Relaxed structures from a DFT study of Pt on B's site in BN (F-43m)

They can include metastable forms and reference structures, such as a clean host or a free molecule. Learned potentials proposed many of the starting structures, and made any amorphous part.

A periodic cell (B63N64Pt, charge +2, atomic moments summing to 0.8 μB), relaxed in r2SCAN with forces of up to 0.62 eV/Å left:
128
Lattice="-7.2194 0 7.2194 0 7.2194 7.2194 -7.2194 7.2194 0" pbc="T T T"
B -1.885 1.882 0.002
B -3.613 3.61 0.007
B -3.623 1.813 1.817
B -5.411 3.597 1.816
B -1.813 3.621 1.816
B -3.6 5.407 1.816
B -1.863 0.01 1.855
B -0.011 1.864 1.857
B -5.36 7.208 1.857
N -2.711 2.709 2.71
N -4.513 4.51 2.709
N -6.322 6.319 2.703
N -8.121 8.119 2.703
B -3.609 0.009 3.608
B -5.413 1.808 3.61
B -1.812 1.811 3.617
B -7.214 3.614 3.608
B -3.613 3.609 3.614
B -0.01 3.606 3.608
B -9.027 5.414 3.623
B -5.411 5.408 3.617
B -1.811 5.41 3.611
B -7.222 7.219 3.62
B -3.616 7.21 3.609
B -5.416 9.025 3.624
N -4.516 2.706 4.514
N -6.318 4.514 4.511
N -2.708 4.512 4.513
N -8.124 6.318 4.511
N -4.517 6.315 4.511
N -9.928 8.123 4.51
N -6.32 8.121 4.51
N -8.125 9.925 4.511
B -3.602 1.81 5.409
B -7.235 1.878 5.36
B -9.036 3.63 5.413
B -5.412 3.62 5.409
B -1.812 3.599 5.409
B -10.811 5.404 5.413
B -7.221 5.418 5.418
B -3.622 5.408 5.407
B -12.566 7.208 5.361
B -9.024 7.221 5.418
B -5.42 7.218 5.418
B -1.878 7.23 5.361
B -7.224 9.02 5.418
B -3.633 9.033 5.413
B -5.408 10.809 5.413
B -7.21 12.561 5.362
N -6.325 2.712 6.318
N -8.126 4.515 6.315
N -4.516 4.514 6.315
N -9.927 6.315 6.315
N -6.32 6.318 6.315
N -2.715 6.321 6.319
N -11.73 8.116 6.319
N -8.123 8.12 6.316
N -4.517 8.123 6.316
N -9.928 9.925 6.315
N -6.318 9.924 6.315
N -8.119 11.725 6.319
B -5.362 1.861 7.208
B -7.226 3.627 7.223
B -3.613 3.61 7.205
B -9.025 5.417 7.224
B -5.422 5.42 7.22
B -1.861 5.358 7.207
B -10.815 7.216 7.223
B -7.222 7.219 7.222
B -3.628 7.223 7.223
B -9.023 9.019 7.219
B -5.42 9.021 7.224
B -7.218 10.811 7.224
B -5.342 12.556 7.222
N -8.127 2.716 8.12
N -9.928 4.513 8.126
N -6.32 4.515 8.123
N -11.725 6.313 8.121
N -8.124 6.317 8.123
N -4.516 6.318 8.123
N -9.927 8.121 8.123
N -6.32 8.121 8.123
N -2.719 8.125 8.121
N -11.711 9.949 8.128
N -8.125 9.923 8.123
N -4.516 9.925 8.126
N -9.951 11.709 8.127
N -6.316 11.721 8.121
N -13.383 8.281 8.276
N -8.277 13.379 8.272
B -5.416 3.627 9.027
B -7.224 5.42 9.026
B -3.629 5.413 9.027
B -9.022 7.216 9.026
B -5.422 7.221 9.026
B -10.814 9.026 9.027
B -7.219 9.019 9.026
B -9.028 10.812 9.027
B -7.213 12.576 9.075
N -8.125 4.516 9.931
N -9.926 6.316 9.931
N -6.319 6.316 9.93
N -11.712 8.128 9.944
N -8.125 8.123 9.93
N -4.518 8.122 9.93
N -13.533 9.948 9.944
N -9.929 9.928 9.923
N -6.319 9.923 9.931
N -11.733 11.73 9.923
N -8.129 11.71 9.943
N -9.951 13.53 9.943
B -5.411 5.407 10.813
B -7.222 7.22 10.823
B -9.033 9.031 10.812
B -10.831 10.829 10.828
N -8.116 6.325 11.745
N -9.96 8.133 11.702
N -6.327 8.114 11.745
N -11.735 9.926 11.726
N -8.134 9.959 11.7
N -13.529 11.7 11.702
N -9.927 11.733 11.725
N -11.703 13.525 11.702
N -8.337 8.339 13.377
N -13.327 13.32 13.378
N -9.967 9.964 13.533
N -11.697 11.695 13.533
Pt -7.225 7.213 14.387

A periodic cell (B139N140Pt, charge +1, atomic moments summing to 1.7 μB), relaxed in r2SCAN with forces of up to 0.15 eV/Å left:
280
Lattice="0 -10.829 -7.2194 10.829 7.2194 0 7.2194 0 10.829" pbc="T T T"
N 2.76 -8.071 -6.313
N 1.117 -9.717 -6.157
N 9.716 -4.726 -6.158
B 3.637 -9.012 -5.404
B 1.822 -7.192 -5.408
B 5.416 -7.221 -5.412
B 7.194 -5.43 -5.405
B 8.959 -3.626 -5.369
B 10.846 -1.739 -5.37
N 2.748 -9.918 -4.474
N 0.912 -8.081 -4.478
N 4.522 -8.119 -4.504
N 2.716 -6.307 -4.51
N 6.31 -6.324 -4.504
N 4.517 -4.51 -4.512
N 8.084 -4.523 -4.478
N 6.316 -2.705 -4.511
N 9.932 -2.711 -4.523
B 1.815 -9.012 -3.589
B 3.613 -7.216 -3.607
B 7.218 -7.226 -3.601
B 1.809 -5.414 -3.61
B 5.412 -5.415 -3.605
B 9.013 -5.427 -3.587
B 3.617 -3.612 -3.613
B 7.201 -3.608 -3.592
B 10.827 -3.61 -3.609
B 9.019 -1.8 -3.609
B 10.828 0.022 -3.591
N 2.71 -8.115 -2.7
N 6.319 -8.125 -2.7
N 4.513 -6.318 -2.707
N 8.118 -6.323 -2.697
N 2.716 -4.52 -2.711
N 6.311 -4.51 -2.701
N 9.924 -4.514 -2.708
N 4.524 -2.712 -2.711
N 8.121 -2.705 -2.707
N 11.729 -2.705 -2.712
N 6.319 -0.903 -2.709
N 9.924 -0.9 -2.709
N 8.12 0.9 -2.709
N 11.731 0.913 -2.698
B 3.609 -9.022 -1.804
B 5.416 -7.216 -1.806
B 3.616 -5.419 -1.804
B 7.218 -5.41 -1.803
B 10.829 -5.416 -1.803
B 1.821 -3.636 -1.812
B 5.419 -3.614 -1.8
B 9.023 -3.607 -1.804
B 12.628 -3.61 -1.81
B 3.638 -1.821 -1.813
B 7.221 -1.803 -1.803
B 10.825 -1.802 -1.805
B 5.42 -0.002 -1.808
B 9.02 -0.001 -1.804
B 12.632 0.006 -1.8
B 7.217 1.799 -1.808
B 10.826 1.806 -1.801
N 1.111 -1.112 -1.057
N 4.507 -8.115 -0.907
N 8.124 -8.124 -0.898
N 2.706 -6.314 -0.901
N 6.321 -6.31 -0.909
N 9.927 -6.317 -0.902
N 4.524 -4.523 -0.899
N 8.124 -4.51 -0.904
N 11.729 -4.511 -0.906
N 2.757 -2.757 -0.905
N 6.32 -2.708 -0.901
N 9.926 -2.705 -0.905
N 13.524 -2.705 -0.914
N 4.519 -0.907 -0.904
N 8.121 -0.902 -0.901
N 11.726 -0.899 -0.905
N 6.316 0.899 -0.903
N 9.923 0.903 -0.903
N 8.115 2.699 -0.904
N 11.733 2.706 -0.901
N 9.923 4.497 -0.901
B 5.403 -9.012 -0.019
B 3.605 -7.212 -0.001
B 7.222 -7.199 -0.016
B 5.422 -5.414 -0.002
B 9.028 -5.409 -0.001
B 12.629 -5.415 -0.004
B 3.636 -3.635 0.004
B 7.223 -3.608 0.001
B 10.827 -3.607 -0.003
B 14.415 -3.609 -0.022
B 1.879 -1.88 -0.001
B 5.422 -1.809 0.003
B 9.024 -1.804 0
B 12.624 -1.801 -0.006
B 3.625 -0.004 0.001
B 7.219 -0.003 0.001
B 10.823 0.001 0
B 5.412 1.797 -0.001
B 9.018 1.798 0
B 12.633 1.803 0.004
B 7.19 3.58 -0.002
B 10.826 3.594 0.003
B 8.947 5.339 0.005
N 6.308 -8.081 0.868
N 4.507 -6.305 0.9
N 8.126 -6.31 0.899
N 11.731 -6.316 0.899
N 2.708 -4.514 0.906
N 6.321 -4.511 0.904
N 9.928 -4.508 0.899
N 13.53 -4.512 0.896
N 4.521 -2.713 0.907
N 8.123 -2.707 0.902
N 11.729 -2.704 0.899
N 15.299 -2.696 0.865
N 2.722 -0.906 0.905
N 6.318 -0.905 0.905
N 9.925 -0.902 0.902
N 13.522 -0.893 0.896
N 4.514 0.899 0.906
N 8.118 0.899 0.904
N 11.725 0.905 0.902
N 6.303 2.691 0.904
N 9.919 2.701 0.906
N 8.069 4.459 0.908
N 11.731 4.499 0.904
B 7.203 -8.959 1.759
B 5.4 -7.19 1.796
B 9.033 -7.206 1.798
B 7.223 -5.408 1.803
B 10.831 -5.408 1.799
B 5.421 -3.61 1.809
B 9.026 -3.607 1.804
B 12.628 -3.607 1.799
B 16.177 -3.592 1.757
B 3.624 -1.812 1.814
B 7.223 -1.806 1.807
B 10.827 -1.803 1.804
B 14.41 -1.786 1.793
B 5.42 -0.006 1.81
B 9.023 -0.003 1.806
B 12.623 0.007 1.804
B 7.213 1.793 1.808
B 10.824 1.8 1.809
B 14.433 1.81 1.809
B 9.006 3.58 1.817
B 12.636 3.599 1.814
B 1.871 0.015 1.853
B 10.811 5.349 1.854
N 6.104 -9.714 2.543
N 8.125 -8.107 2.708
N 6.315 -6.309 2.705
N 9.934 -6.309 2.703
N 4.511 -4.51 2.709
N 8.125 -4.51 2.707
N 11.734 -4.509 2.703
N 15.327 -4.513 2.706
N 6.321 -2.709 2.711
N 9.927 -2.706 2.707
N 13.531 -2.701 2.702
N 4.519 -0.906 2.715
N 8.123 -0.904 2.709
N 11.728 -0.9 2.707
N 15.289 -0.849 2.701
N 6.317 0.896 2.713
N 9.924 0.9 2.711
N 13.519 0.918 2.709
N 8.114 2.692 2.716
N 11.725 2.706 2.713
N 9.915 4.471 2.745
N 13.536 4.511 2.709
N 11.726 6.321 2.7
B 9.101 -8.949 3.614
B 7.22 -7.203 3.607
B 10.858 -7.191 3.607
B 5.412 -5.407 3.611
B 9.03 -5.408 3.605
B 12.637 -5.409 3.606
B 7.222 -3.609 3.61
B 10.831 -3.608 3.605
B 14.425 -3.606 3.607
Pt 18.045 -3.607 3.61
B 5.42 -1.809 3.614
B 9.025 -1.806 3.609
B 12.629 -1.8 3.607
B 16.169 -1.728 3.602
B 3.632 -0.002 3.632
B 7.221 -0.006 3.614
B 10.827 0 3.611
B 14.411 0.031 3.609
B 5.422 1.802 3.617
B 9.022 1.795 3.618
B 12.626 1.811 3.613
B 10.826 3.589 3.633
B 14.439 3.609 3.614
B 12.637 5.41 3.614
N 8.127 -6.313 4.51
N 11.747 -6.303 4.511
N 6.317 -4.511 4.512
N 9.931 -4.511 4.508
N 13.537 -4.511 4.513
N 4.512 -2.708 4.513
N 8.124 -2.709 4.513
N 11.734 -2.706 4.508
N 15.329 -2.704 4.509
N 6.319 -0.906 4.518
N 9.928 -0.904 4.513
N 13.533 -0.896 4.51
N 17.145 -0.887 4.51
N 4.523 0.901 4.526
N 8.121 0.896 4.519
N 11.729 0.903 4.515
N 15.336 0.912 4.514
N 9.926 2.694 4.525
N 13.534 2.71 4.515
N 11.731 4.511 4.514
N 13.537 6.316 4.513
B 7.219 -5.414 5.41
B 10.837 -5.406 5.412
B 5.413 -3.61 5.414
B 9.028 -3.614 5.407
B 12.633 -3.606 5.413
B 7.221 -1.809 5.415
B 10.835 -1.806 5.408
B 14.428 -1.797 5.417
B 5.42 -0.003 5.421
B 9.027 -0.004 5.416
B 12.636 0.003 5.411
B 16.238 0.014 5.419
B 7.223 1.802 5.418
B 10.83 1.8 5.421
B 14.437 1.811 5.417
B 9.026 3.604 5.421
B 12.635 3.61 5.418
B 14.438 5.41 5.415
N 8.124 -4.521 6.308
N 6.317 -2.71 6.318
N 9.934 -2.714 6.308
N 8.126 -0.908 6.321
N 11.741 -0.902 6.308
N 15.341 -0.9 6.314
N 6.318 0.902 6.324
N 9.929 0.898 6.322
N 13.538 0.905 6.316
N 17.144 0.908 6.319
N 11.733 2.707 6.318
N 15.34 2.71 6.318
N 13.536 4.513 6.318
N 15.339 6.315 6.318
B 7.219 -3.631 7.2
B 9.039 -1.819 7.199
B 12.639 -1.804 7.215
B 7.222 -0.002 7.22
B 10.852 -0.002 7.202
B 14.437 0.002 7.219
B 9.03 1.806 7.22
B 12.639 1.806 7.218
B 16.239 1.805 7.219
B 10.832 3.611 7.217
B 14.437 3.608 7.218
B 16.24 5.409 7.218
N 8.132 -2.747 8.088
N 6.322 -0.898 8.132
N 9.967 -0.914 8.089
N 8.118 0.895 8.134
N 11.739 0.903 8.118
N 9.929 2.708 8.122
N 13.538 2.707 8.12
N 17.143 2.703 8.119
N 15.34 4.511 8.122
B 7.234 -1.871 8.979
B 9.09 -0.017 8.98
B 10.843 1.81 9.017
B 12.634 3.61 9.017
B 16.236 3.597 9.019
B 14.426 5.41 9.016
N 9.942 0.903 9.928
N 11.738 2.71 9.923
N 13.531 4.508 9.922

A periodic cell (B139N140Pt, charge +3), relaxed in r2SCAN:
280
Lattice="0 -10.829 -7.2194 10.829 7.2194 0 7.2194 0 10.829" pbc="T T T"
N 2.741 -8.089 -6.308
N 1.075 -9.751 -6.142
N 9.753 -4.68 -6.148
B 3.639 -9.016 -5.405
B 1.815 -7.191 -5.407
B 5.415 -7.219 -5.415
B 7.191 -5.421 -5.407
B 8.95 -3.592 -5.344
B 10.814 -1.731 -5.342
N 2.74 -9.917 -4.479
N 0.912 -8.088 -4.48
N 4.519 -8.119 -4.507
N 2.713 -6.311 -4.51
N 6.311 -6.319 -4.508
N 4.514 -4.51 -4.513
N 8.09 -4.52 -4.482
N 6.313 -2.703 -4.51
N 9.925 -2.705 -4.507
B 1.813 -9.014 -3.582
B 3.613 -7.216 -3.606
B 7.218 -7.222 -3.607
B 1.805 -5.415 -3.61
B 5.41 -5.412 -3.607
B 9.016 -5.421 -3.584
B 3.613 -3.612 -3.613
B 7.196 -3.597 -3.587
B 10.827 -3.608 -3.589
B 9.008 -1.789 -3.59
B 10.818 0.023 -3.585
N 2.71 -8.116 -2.701
N 6.32 -8.122 -2.707
N 4.513 -6.317 -2.708
N 8.12 -6.319 -2.703
N 2.712 -4.519 -2.71
N 6.312 -4.509 -2.703
N 9.924 -4.51 -2.707
N 4.518 -2.71 -2.71
N 8.116 -2.702 -2.703
N 11.73 -2.705 -2.707
N 6.313 -0.9 -2.706
N 9.921 -0.897 -2.703
N 8.116 0.902 -2.706
N 11.731 0.91 -2.7
B 3.61 -9.024 -1.806
B 5.418 -7.216 -1.81
B 3.614 -5.419 -1.803
B 7.219 -5.409 -1.804
B 10.832 -5.414 -1.802
B 1.814 -3.639 -1.813
B 5.416 -3.61 -1.799
B 9.021 -3.603 -1.798
B 12.631 -3.613 -1.805
B 3.637 -1.815 -1.813
B 7.214 -1.799 -1.797
B 10.824 -1.8 -1.798
B 5.418 0.003 -1.806
B 9.015 0.004 -1.797
B 12.632 0.003 -1.798
B 7.212 1.801 -1.808
B 10.822 1.802 -1.801
N 1.077 -1.081 -1.081
N 4.51 -8.117 -0.909
N 8.127 -8.12 -0.907
N 2.708 -6.315 -0.901
N 6.32 -6.311 -0.91
N 9.929 -6.315 -0.907
N 4.519 -4.518 -0.901
N 8.122 -4.509 -0.904
N 11.731 -4.511 -0.906
N 2.74 -2.742 -0.911
N 6.316 -2.707 -0.9
N 9.925 -2.704 -0.903
N 13.53 -2.707 -0.911
N 4.513 -0.905 -0.902
N 8.118 -0.9 -0.9
N 11.728 -0.899 -0.903
N 6.313 0.902 -0.902
N 9.923 0.904 -0.9
N 8.115 2.704 -0.904
N 11.731 2.705 -0.9
N 9.925 4.506 -0.902
B 5.408 -9.015 -0.03
B 3.607 -7.216 -0.002
B 7.231 -7.197 -0.024
B 5.421 -5.413 -0.001
B 9.03 -5.406 -0.006
B 12.63 -5.417 -0.007
B 3.633 -3.633 0.012
B 7.223 -3.606 0.003
B 10.828 -3.606 -0.003
B 14.416 -3.62 -0.025
B 1.877 -1.881 0.012
B 5.422 -1.808 0.005
B 9.023 -1.802 0.003
B 12.626 -1.804 -0.005
Pt 0.008 -0.002 -0.002
B 3.63 -0.002 0.001
B 7.218 -0.001 0.003
B 10.824 0 0.003
B 5.415 1.803 -0.004
B 9.017 1.797 0
B 12.635 1.798 0.005
B 7.195 3.587 -0.01
B 10.827 3.588 0.001
B 8.949 5.343 -0.016
N 6.309 -8.09 0.868
N 4.511 -6.312 0.899
N 8.127 -6.312 0.896
N 11.731 -6.315 0.896
N 2.709 -4.516 0.906
N 6.32 -4.514 0.902
N 9.929 -4.509 0.897
N 13.533 -4.513 0.896
N 4.517 -2.713 0.907
N 8.123 -2.706 0.903
N 11.731 -2.705 0.898
N 15.311 -2.697 0.868
N 2.711 -0.904 0.902
N 6.316 -0.904 0.905
N 9.926 -0.901 0.903
N 13.529 -0.898 0.896
N 4.513 0.9 0.904
N 8.118 0.902 0.904
N 11.729 0.903 0.903
N 6.309 2.701 0.903
N 9.923 2.705 0.904
N 8.088 4.482 0.912
N 11.729 4.507 0.902
B 7.233 -8.953 1.731
B 16.171 -3.625 1.73
B 5.408 -7.193 1.795
B 9.04 -7.2 1.788
B 7.226 -5.407 1.801
B 10.832 -5.406 1.795
B 5.424 -3.615 1.81
B 9.027 -3.606 1.802
B 12.626 -3.609 1.797
B 3.629 -1.821 1.82
B 7.223 -1.806 1.807
B 10.827 -1.804 1.803
B 14.41 -1.796 1.793
B 5.422 -0.005 1.809
B 9.023 -0.002 1.805
B 12.627 0.002 1.805
B 7.215 1.797 1.805
B 10.828 1.797 1.808
B 14.44 1.804 1.81
B 9.013 3.581 1.813
B 12.646 3.591 1.819
B 1.877 -0.014 1.878
B 10.84 5.343 1.877
N 6.146 -9.758 2.535
N 8.123 -8.117 2.705
N 6.319 -6.316 2.704
N 9.932 -6.312 2.701
N 4.514 -4.516 2.708
N 8.125 -4.512 2.705
N 11.733 -4.509 2.703
N 15.335 -4.511 2.705
N 6.32 -2.711 2.709
N 9.928 -2.706 2.705
N 13.534 -2.705 2.703
N 4.517 -0.908 2.712
N 8.123 -0.903 2.708
N 11.731 -0.901 2.706
N 15.311 -0.872 2.695
N 6.317 0.899 2.71
N 9.926 0.902 2.708
N 13.531 0.907 2.707
N 8.117 2.7 2.711
N 11.732 2.704 2.71
N 9.916 4.481 2.737
N 13.539 4.507 2.709
N 11.729 6.318 2.712
B 9.097 -8.951 3.595
B 7.22 -7.199 3.607
B 10.852 -7.194 3.598
B 5.414 -5.411 3.611
B 9.029 -5.407 3.603
B 12.631 -5.409 3.603
B 7.222 -3.612 3.608
B 10.829 -3.606 3.604
B 14.416 -3.607 3.607
B 5.423 -1.814 3.612
B 9.025 -1.806 3.607
B 12.626 -1.801 3.608
B 16.17 -1.732 3.623
B 3.635 -0.011 3.632
B 7.222 -0.005 3.609
B 10.829 0 3.609
B 14.416 0.023 3.618
B 5.423 1.802 3.613
B 9.025 1.797 3.611
B 12.633 1.804 3.614
B 10.837 3.588 3.631
B 14.444 3.601 3.615
B 12.648 5.399 3.626
N 8.124 -6.317 4.509
N 11.739 -6.308 4.511
N 6.318 -4.516 4.511
N 9.93 -4.512 4.508
N 13.535 -4.509 4.511
N 4.514 -2.713 4.511
N 8.124 -2.711 4.511
N 11.732 -2.706 4.509
N 15.334 -2.705 4.509
N 6.32 -0.907 4.514
N 9.928 -0.903 4.511
N 13.533 -0.899 4.511
N 17.146 -0.896 4.51
N 4.52 0.902 4.519
N 8.123 0.9 4.512
N 11.732 0.903 4.511
N 15.338 0.905 4.513
N 9.927 2.701 4.515
N 13.537 2.705 4.512
N 11.734 4.509 4.513
N 13.54 6.312 4.513
B 7.216 -5.414 5.411
B 10.832 -5.407 5.411
B 5.412 -3.616 5.41
B 9.025 -3.614 5.405
B 12.627 -3.604 5.414
B 7.22 -1.812 5.406
B 10.831 -1.804 5.407
B 14.419 -1.79 5.426
B 5.42 -0.006 5.411
B 9.028 -0.001 5.406
B 12.632 0.005 5.412
B 16.228 0.018 5.428
B 7.225 1.805 5.407
B 10.834 1.804 5.412
B 14.435 1.807 5.417
B 9.03 3.61 5.414
B 12.638 3.606 5.416
B 14.44 5.404 5.412
N 8.123 -4.521 6.31
N 6.316 -2.714 6.313
N 9.932 -2.714 6.309
N 8.124 -0.906 6.313
N 11.737 -0.902 6.31
N 15.335 -0.899 6.319
N 6.32 0.902 6.315
N 9.931 0.903 6.313
N 13.533 0.904 6.316
N 17.142 0.905 6.32
N 11.733 2.708 6.313
N 15.338 2.705 6.316
N 13.536 4.51 6.314
N 15.34 6.312 6.312
B 7.209 -3.635 7.196
B 9.034 -1.817 7.189
B 12.634 -1.799 7.219
B 7.222 -0.003 7.197
B 10.851 0.008 7.196
B 14.43 0.007 7.224
B 9.039 1.817 7.2
B 12.636 1.809 7.214
B 16.233 1.804 7.22
B 10.835 3.615 7.21
B 14.433 3.604 7.212
B 16.231 5.398 7.2
N 8.133 -2.743 8.089
N 6.318 -0.904 8.114
N 9.96 -0.916 8.088
N 8.123 0.9 8.116
N 11.733 0.905 8.118
N 9.93 2.71 8.116
N 13.535 2.707 8.118
N 17.141 2.703 8.12
N 15.338 4.509 8.118
B 7.205 -1.881 8.95
B 9.097 0.01 8.95
B 10.846 1.819 9.009
B 12.633 3.611 9.013
B 16.227 3.591 9.011
B 14.42 5.402 9.008
N 9.932 0.9 9.927
N 11.734 2.711 9.922
N 13.532 4.511 9.922

A periodic cell (B139N140Pt, charge -1, atomic moments summing to 1.6 μB), relaxed in r2SCAN with forces of up to 0.21 eV/Å left:
280
Lattice="0 -10.829 -7.2194 10.829 7.2194 0 7.2194 0 10.829" pbc="T T T"
N 2.753 -8.08 -6.312
N 1.092 -9.739 -6.125
N 9.739 -4.702 -6.125
B 3.626 -9.019 -5.403
B 1.815 -7.205 -5.408
B 5.416 -7.222 -5.412
B 7.205 -5.423 -5.405
B 8.988 -3.633 -5.385
B 10.852 -1.768 -5.386
N 2.751 -9.922 -4.468
N 0.907 -8.076 -4.472
N 4.521 -8.12 -4.505
N 2.717 -6.31 -4.512
N 6.311 -6.324 -4.505
N 4.519 -4.513 -4.517
N 8.08 -4.518 -4.471
N 6.317 -2.706 -4.514
N 9.927 -2.707 -4.51
B 1.812 -9.013 -3.598
B 3.614 -7.217 -3.609
B 7.217 -7.226 -3.603
B 1.811 -5.416 -3.614
B 5.415 -5.416 -3.609
B 9.014 -5.425 -3.595
B 3.62 -3.616 -3.618
B 7.206 -3.612 -3.598
B 10.826 -3.609 -3.615
B 9.025 -1.805 -3.615
B 10.831 0.019 -3.596
N 2.709 -8.112 -2.702
N 6.318 -8.125 -2.702
N 4.515 -6.318 -2.71
N 8.117 -6.325 -2.697
N 2.72 -4.524 -2.717
N 6.311 -4.512 -2.702
N 9.922 -4.514 -2.704
N 4.529 -2.717 -2.718
N 8.119 -2.705 -2.706
N 11.727 -2.703 -2.71
N 6.32 -0.904 -2.711
N 9.923 -0.896 -2.706
N 8.12 0.902 -2.709
N 11.732 0.916 -2.699
B 3.606 -9.019 -1.807
B 5.414 -7.216 -1.809
B 3.617 -5.419 -1.809
B 7.218 -5.412 -1.807
B 10.826 -5.416 -1.805
B 1.827 -3.631 -1.816
B 5.42 -3.616 -1.805
B 9.023 -3.609 -1.807
B 12.626 -3.607 -1.814
B 3.635 -1.827 -1.816
B 7.221 -1.805 -1.807
B 10.825 -1.8 -1.81
B 5.417 -0.004 -1.808
B 9.022 0.002 -1.806
B 12.632 0.009 -1.804
B 7.219 1.803 -1.806
B 10.829 1.812 -1.803
N 1.162 -1.164 -1.101
N 4.503 -8.11 -0.914
N 8.123 -8.124 -0.901
N 2.705 -6.311 -0.905
N 6.32 -6.307 -0.916
N 9.925 -6.32 -0.9
N 4.531 -4.53 -0.905
N 8.123 -4.511 -0.903
N 11.727 -4.511 -0.905
N 2.779 -2.777 -0.907
N 6.321 -2.709 -0.903
N 9.925 -2.705 -0.905
N 13.518 -2.702 -0.92
N 4.521 -0.91 -0.906
N 8.121 -0.902 -0.902
N 11.724 -0.896 -0.907
N 6.316 0.899 -0.903
N 9.923 0.906 -0.903
N 8.117 2.703 -0.903
N 11.735 2.707 -0.904
N 9.931 4.501 -0.9
B 5.4 -9.008 -0.019
B 3.602 -7.209 -0.006
B 7.215 -7.201 -0.02
B 5.421 -5.416 -0.006
B 9.025 -5.414 0
B 12.63 -5.414 -0.001
B 3.639 -3.637 -0.005
B 7.221 -3.61 -0.001
B 10.827 -3.608 -0.004
B 14.415 -3.602 -0.024
B 1.865 -1.865 -0.024
B 5.417 -1.809 0
B 9.023 -1.804 -0.002
B 12.623 -1.798 -0.01
B 3.613 -0.008 0.002
B 7.218 -0.002 0
B 10.823 0.005 -0.003
B 5.41 1.798 0.001
B 9.02 1.805 0.001
B 12.633 1.81 -0.001
B 7.202 3.592 0.003
B 10.831 3.609 0.003
B 8.985 5.375 0.029
N 6.305 -8.066 0.848
N 15.282 -2.694 0.846
N 4.502 -6.301 0.894
N 8.124 -6.312 0.898
N 11.73 -6.318 0.901
N 2.708 -4.513 0.903
N 6.321 -4.512 0.901
N 9.927 -4.51 0.9
N 13.529 -4.51 0.896
N 4.522 -2.714 0.905
N 8.123 -2.707 0.902
N 11.727 -2.703 0.897
N 2.725 -0.909 0.904
N 6.319 -0.905 0.904
N 9.924 -0.901 0.901
N 13.517 -0.888 0.89
N 4.515 0.899 0.907
N 8.119 0.899 0.904
N 11.722 0.909 0.899
N 6.306 2.693 0.905
N 9.92 2.703 0.906
N 8.077 4.468 0.909
N 11.733 4.497 0.903
B 7.172 -8.971 1.768
B 5.393 -7.195 1.793
B 9.021 -7.221 1.807
B 7.22 -5.415 1.802
B 10.83 -5.414 1.802
B 5.417 -3.61 1.805
B 9.025 -3.61 1.803
B 12.633 -3.605 1.799
B 16.189 -3.561 1.766
B 3.614 -1.805 1.805
B 7.22 -1.806 1.805
B 10.828 -1.802 1.802
B 14.414 -1.78 1.79
B 1.841 0.022 1.836
B 5.415 -0.004 1.809
B 9.022 -0.001 1.805
B 12.621 0.012 1.799
B 7.214 1.797 1.809
B 10.822 1.808 1.807
B 14.429 1.814 1.803
B 9.012 3.593 1.818
B 12.628 3.61 1.804
B 10.804 5.379 1.837
N 6.052 -9.661 2.5
N 8.117 -8.111 2.708
N 6.311 -6.309 2.702
N 9.932 -6.314 2.704
N 4.509 -4.508 2.706
N 8.124 -4.512 2.705
N 11.734 -4.51 2.702
N 15.329 -4.505 2.708
N 6.321 -2.709 2.709
N 9.928 -2.707 2.704
N 13.53 -2.699 2.698
N 4.519 -0.906 2.715
N 8.123 -0.905 2.708
N 11.727 -0.898 2.703
N 15.268 -0.828 2.7
N 6.317 0.897 2.712
N 9.923 0.901 2.709
N 13.511 0.926 2.705
N 8.114 2.694 2.716
N 11.723 2.708 2.712
N 13.535 4.513 2.708
N 11.728 6.319 2.712
N 9.918 4.468 2.751
B 9.064 -8.987 3.639
B 7.215 -7.217 3.608
B 10.848 -7.204 3.611
B 5.41 -5.411 3.607
B 9.028 -5.417 3.606
B 12.641 -5.411 3.608
B 7.221 -3.612 3.609
B 10.833 -3.61 3.604
B 14.437 -3.602 3.608
B 5.417 -1.807 3.612
B 9.026 -1.807 3.609
B 12.634 -1.8 3.603
B 16.182 -1.741 3.581
B 3.626 0.003 3.627
B 7.22 -0.005 3.614
B 10.827 0.001 3.61
B 14.408 0.035 3.602
B 5.419 1.803 3.617
B 9.02 1.797 3.618
B 12.622 1.816 3.61
B 10.82 3.595 3.629
B 14.435 3.613 3.609
B 12.63 5.417 3.608
N 8.126 -6.316 4.508
N 11.745 -6.307 4.511
N 6.317 -4.512 4.509
N 9.933 -4.514 4.505
N 13.536 -4.511 4.512
N 4.511 -2.708 4.511
N 8.126 -2.711 4.509
N 11.736 -2.708 4.504
N 15.325 -2.701 4.508
N 6.32 -0.906 4.516
N 9.929 -0.905 4.51
N 13.531 -0.894 4.506
N 17.141 -0.884 4.51
N 4.523 0.903 4.525
N 8.121 0.896 4.517
N 11.728 0.903 4.512
N 15.333 0.915 4.513
N 9.924 2.693 4.526
N 13.532 2.713 4.514
N 11.73 4.51 4.518
N 13.537 6.316 4.515
B 7.221 -5.42 5.407
B 10.837 -5.412 5.411
B 5.415 -3.608 5.412
B 9.03 -3.618 5.405
B 12.639 -3.609 5.41
B 7.222 -1.809 5.416
B 10.838 -1.809 5.405
B 14.437 -1.804 5.407
B 5.419 0 5.422
B 9.026 -0.006 5.418
B 12.638 0 5.407
B 16.244 0.007 5.41
B 7.22 1.801 5.42
B 10.827 1.798 5.421
B 14.438 1.811 5.415
B 9.023 3.602 5.421
B 12.632 3.612 5.418
B 14.438 5.415 5.415
N 8.126 -4.527 6.3
N 6.318 -2.711 6.312
N 9.939 -2.718 6.3
N 8.127 -0.91 6.314
N 11.747 -0.905 6.3
N 15.34 -0.9 6.313
N 6.316 0.904 6.319
N 9.93 0.896 6.318
N 13.537 0.905 6.314
N 17.144 0.909 6.319
N 11.731 2.706 6.32
N 15.341 2.713 6.318
N 13.536 4.514 6.319
N 15.338 6.317 6.315
B 7.227 -3.631 7.197
B 9.042 -1.823 7.198
B 12.642 -1.808 7.211
B 7.221 -0.003 7.225
B 10.853 -0.01 7.199
B 14.441 0 7.215
B 9.021 1.795 7.226
B 12.637 1.805 7.22
B 16.243 1.807 7.218
B 10.827 3.606 7.222
B 14.441 3.613 7.222
B 16.248 5.419 7.223
N 8.135 -2.763 8.067
N 6.323 -0.898 8.12
N 9.984 -0.918 8.069
N 8.117 0.893 8.122
N 11.739 0.901 8.118
N 9.925 2.703 8.124
N 13.538 2.708 8.122
N 17.145 2.705 8.117
N 15.343 4.515 8.124
B 7.267 -1.859 8.988
B 9.079 -0.05 8.989
B 10.831 1.798 9.027
B 12.634 3.609 9.023
B 16.247 3.61 9.027
B 14.438 5.42 9.025
N 9.939 0.894 9.93
N 11.736 2.707 9.925
N 13.534 4.51 9.924
Pt 7.215 0.005 10.722
